We ran MACE-MPA-0 (machine-learned potential) on orthorhombic KLaO6Ru2 in Imm2 and found that its volume per atom is 12.5 Å³ per atom.
We ran GGA-PBE on Mn5NiSb5As4 in P4/n and found that its volume per atom is 18.0 Å³ per atom.
We ran GFN1-xTB (tight binding) on brookite (O2Ti) (uniaxial strain ε = +3% along [010]) and found that its volume per atom is 9.7 Å³ per atom. Experimentally, unstrained O2Ti (Pbca) has a volume of 10.72 Å³/atom (diffraction).
We ran GGA-PBEsol on orthorhombic BaO6PbSn2 in Amm2 and found that its volume per atom is 13.9 Å³ per atom.